crystal  space group  method  volume [Å³ per atom]  lab value
YbVO3  P-1  r2SCAN+U  10.9  YbVO3 (Pnma): volume = 10.99 Å³/atom (diffraction)
MnCr2O4  Fd-3m  r2SCAN+U  10.8  volume = 10.72 Å³/atom (diffraction)
Ca2MgIrO6  P21/c  r²SCAN  11.5  -
Gd2PI2  P-3m1  r2SCAN+rVV10  31.2  -
SrPbCl2F2  P4mm  HSE06  20.4  -
NH4(HF)3F  R3c  r2SCAN+rVV10  8.1  volume = 8.76 Å³/atom (diffraction)
K3NdAs2S8  C2/c  r2SCAN+rVV10  27.2  volume = 27.57 Å³/atom (180 K, diffraction)
ZrNbO4F  P2221  r2SCANh  13.2  -
Zr9C4O2  C2/m  r²SCAN  15.2  -
CaZn11  I41/amd  r²SCAN  15.5  -
Mg4CdAl3Cr4S16  P2/m  HSE06  19.2  -
CoTeO4  P21/c  r²SCAN  11.1  -
La2Ni15Cu2  R-3m  r²SCAN  12.8  -
NaTmTi2O6  Pmn21  HSE06+D3  10.4  -
SrMoN2  P63/mmc  r²SCAN  12.3  -
Mo2TeSe3  Cmce  r2SCAN+D4  22.1  -